[PET-OMat-S (machine-learned potential)] FeCo3Ni8 (space group P-31m): shear modulus (Hill average) = 93.35 GPa, Young's modulus (Hill average) = 239.3 GPa, elastic constant C11 = 320.5 GPa, elastic constant C12 = 136.3 GPa, elastic constant C13 = 92.70 GPa, elastic constant C33 = 360.6 GPa
[MACE-MPA-0 (machine-learned potential)] GaAl6N7 (space group Imm2): shear modulus (Hill average) = 114.0 GPa, Young's modulus (Hill average) = 286.6 GPa, Poisson's ratio (Hill average) = 0.257, Vickers hardness (empirical estimate) = 17.21 GPa
[PET-OMat-S (machine-learned potential)] HfTiNbMn3 (space group I4/mmm, no. 139): shear modulus (Hill average) = 60.29 GPa, Young's modulus (Hill average) = 160.9 GPa, highest zone-centre vibration of the computed cell = 253.1 cm⁻¹, energy of mixing from Ti2NbMn3 and Hf2NbMn3 in the P4/mmm structure = 13.48 meV/atom, Poisson's ratio (Hill average) = 0.334, longitudinal speed of sound in a polycrystal = 5.121 km/s
[PET-MAD-S 1.6 (machine-learned potential)] La3Ga4 (space group Immm, no. 71): shear modulus (Hill average) = 20.49 GPa, Young's modulus (Hill average) = 54.69 GPa, Poisson's ratio (Hill average) = 0.335, longitudinal speed of sound in a polycrystal = 3.627 km/s, transverse speed of sound in a polycrystal = 1.808 km/s, elastic Debye temperature = 203.0 K
[PET-OMAD-S (machine-learned potential)] Cu2SiSe3 (space group Cmc21, no. 36): shear modulus (Hill average) = 29.26 GPa, Young's modulus (Hill average) = 77.18 GPa, highest zone-centre vibration of the computed cell = 416.9 cm⁻¹, Poisson's ratio (Hill average) = 0.319, longitudinal speed of sound in a polycrystal = 4.535 km/s, transverse speed of sound in a polycrystal = 2.338 km/s
[MEAM (force field)] PtCu5 (space group P2/m, no. 10): shear modulus (Hill average) = 48.44 GPa, Young's modulus (Hill average) = 131.7 GPa, Poisson's ratio (Hill average) = 0.359, longitudinal speed of sound in a polycrystal = 4.400 km/s, transverse speed of sound in a polycrystal = 2.064 km/s, elastic Debye temperature = 298.2 K
[MACE-MPA-0 (machine-learned potential)] Zr3TiVN5 (space group Imm2, no. 44) (remark: not the ground state): shear modulus (Hill average) = 117.3 GPa, Young's modulus (Hill average) = 302.1 GPa, Poisson's ratio (Hill average) = 0.287, longitudinal speed of sound in a polycrystal = 7.742 km/s, transverse speed of sound in a polycrystal = 4.230 km/s, elastic Debye temperature = 627.6 K
[PET-MAD-S 1.6 (machine-learned potential)] Zr4AlC2Sb (space group P-6m2, no. 187): shear modulus (Hill average) = 89.03 GPa, Young's modulus (Hill average) = 215.8 GPa, elastic constant C11 = 237.5 GPa, elastic constant C12 = 62.59 GPa, elastic constant C13 = 72.63 GPa, elastic constant C33 = 231.8 GPa
[HSE06] K2Ag2ZrTe4 (space group C222, no. 21): shear modulus (Hill average) = 5.58 GPa, Young's modulus (Hill average) = 15.19 GPa, Poisson's ratio (Hill average) = 0.361, longitudinal speed of sound in a polycrystal = 2.320 km/s, transverse speed of sound in a polycrystal = 1.083 km/s, elastic Debye temperature = 111.3 K
[PET-OMat-S (machine-learned potential)] La2Ni2Au (space group Cmmm): shear modulus (Hill average) = 21.27 GPa, Young's modulus (Hill average) = 58.03 GPa, Poisson's ratio (Hill average) = 0.364
[MACE-MPA-0 (machine-learned potential)] WTi2VO8 (space group Cmmm) (remark: not the ground state): shear modulus (Hill average) = 75.61 GPa, Young's modulus (Hill average) = 199.9 GPa, Poisson's ratio (Hill average) = 0.322, longitudinal speed of sound in a polycrystal = 7.109 km/s, transverse speed of sound in a polycrystal = 3.644 km/s, elastic Debye temperature = 544.1 K
[HSE06] tetragonal KN3 (space group I4/mcm, no. 140): shear modulus (Hill average) = 12.36 GPa, Young's modulus (Hill average) = 30.96 GPa, elastic constant C11 = 43.47 GPa, elastic constant C12 = 16.03 GPa, elastic constant C13 = 9.61 GPa, elastic constant C33 = 33.35 GPa; vs experimental value: C13 11.7 GPa (ultrasonic), C33 32.3 GPa (ultrasonic)
[PET-MAD-S 1.6 (machine-learned potential)] Sc2ZrN3 (space group P-3m1, no. 164): shear modulus (Hill average) = 162.8 GPa, Young's modulus (Hill average) = 387.7 GPa, elastic constant C11 = 421.4 GPa, elastic constant C12 = 98.88 GPa, elastic constant C13 = 105.5 GPa, elastic constant C33 = 420.3 GPa
[SevenNet-0 (machine-learned potential)] Mg6ZnInGa (space group P-62c, no. 190): shear modulus (Hill average) = 9.09 GPa, Young's modulus (Hill average) = 25.34 GPa, highest zone-centre vibration of the computed cell = 209.9 cm⁻¹, energy of mixing from Mg6ZnGa2 and Mg6ZnIn2 in the P-62m structure = 4.609 meV/atom, Poisson's ratio (Hill average) = 0.394, longitudinal speed of sound in a polycrystal = 3.875 km/s
[PET-MAD-S 1.6 (machine-learned potential)] CuIrIn4 (space group P4/mmm, no. 123): shear modulus (Hill average) = 27.87 GPa, Young's modulus (Hill average) = 75.67 GPa, energy of mixing from IrIn2 and CuIn2 in the Fm-3m structure = -17.19 meV/atom, Poisson's ratio (Hill average) = 0.357, longitudinal speed of sound in a polycrystal = 3.667 km/s, transverse speed of sound in a polycrystal = 1.727 km/s
[PET-OMat-S (machine-learned potential)] Ru2RhCo5 (space group P3m1): shear modulus (Hill average) = 113.0 GPa, Young's modulus (Hill average) = 282.7 GPa, elastic constant C11 = 353.4 GPa, elastic constant C12 = 117.9 GPa, elastic constant C13 = 98.88 GPa, elastic constant C33 = 365.8 GPa
[PET-OMat-S (machine-learned potential)] ordered BaNiSi0.25Ge1.75 (space group Cm, no. 8): shear modulus (Hill average) = 31.18 GPa, Young's modulus (Hill average) = 80.32 GPa, highest zone-centre vibration of the computed cell = 266.9 cm⁻¹, Poisson's ratio (Hill average) = 0.288, longitudinal speed of sound in a polycrystal = 4.095 km/s, transverse speed of sound in a polycrystal = 2.235 km/s
[PET-OMAD-S (machine-learned potential)] ordered Sn0.6Si0.2Ge0.2 (space group Imma, no. 74): shear modulus (Hill average) = 21.41 GPa, Young's modulus (Hill average) = 56.27 GPa, highest zone-centre vibration of the computed cell = 327.3 cm⁻¹, energy of mixing from Sn3Si2 and Sn3Ge2 in the Imma structure = 2.869 meV/atom, Poisson's ratio (Hill average) = 0.314, Vickers hardness (empirical estimate) = 3.233 GPa
[SevenNet-l3i5 (machine-learned potential)] AgRh5Se8 (space group F-43m, no. 216): shear modulus (Hill average) = 11.79 GPa, Young's modulus (Hill average) = 34.03 GPa, elastic constant C11 = 111.9 GPa, elastic constant C12 = 92.35 GPa, elastic constant C44 = 13.36 GPa, Poisson's ratio (Hill average) = 0.443
[MACE-MPA-0 (machine-learned potential)] ScRu2Ga2 (space group P4/mbm, no. 127) (remark: doubtful: the cell is unstable against strain in DFT): shear modulus (Hill average) = 66.80 GPa, Young's modulus (Hill average) = 176.7 GPa, elastic constant C11 = 213.9 GPa, elastic constant C12 = 135.2 GPa, elastic constant C13 = 122.9 GPa, elastic constant C33 = 320.0 GPa
[EAM (force field)] Co4Pt6Ni2Cu3Au (space group P1, no. 1): shear modulus (Hill average) = 53.49 GPa, Young's modulus (Hill average) = 147.2 GPa, highest zone-centre vibration of the computed cell = 273.3 cm⁻¹, energy of mixing from Co2Pt3NiCu2 and Co2Pt3NiAu2 in the C2/m structure = -3.096 meV/atom, Poisson's ratio (Hill average) = 0.376, longitudinal speed of sound in a polycrystal = 4.154 km/s
[Stillinger-Weber (force field)] ordered Cd0.75Zn0.25Te0.75Se0.25 (space group Cm, no. 8): shear modulus (Hill average) = 22.29 GPa, Young's modulus (Hill average) = 57.93 GPa, highest zone-centre vibration of the computed cell = 284.2 cm⁻¹, energy of mixing from Cd3ZnTe4 and Cd3ZnSe4 in the I-42m structure = 7.440 meV/atom, Poisson's ratio (Hill average) = 0.300, longitudinal speed of sound in a polycrystal = 3.660 km/s
[MACE-MPA-0 (machine-learned potential)] Pd6InBi2 (space group P-62m, no. 189): shear modulus (Hill average) = 24.88 GPa, Young's modulus (Hill average) = 69.46 GPa, elastic constant C11 = 153.7 GPa, elastic constant C12 = 104.1 GPa, elastic constant C13 = 93.59 GPa, elastic constant C33 = 123.5 GPa
[PET-MAD-S 1.6+D3(BJ) (machine-learned potential)] GaS (space group Cm, no. 8): shear modulus (Hill average) = 21.21 GPa, Young's modulus (Hill average) = 53.45 GPa, Poisson's ratio (Hill average) = 0.260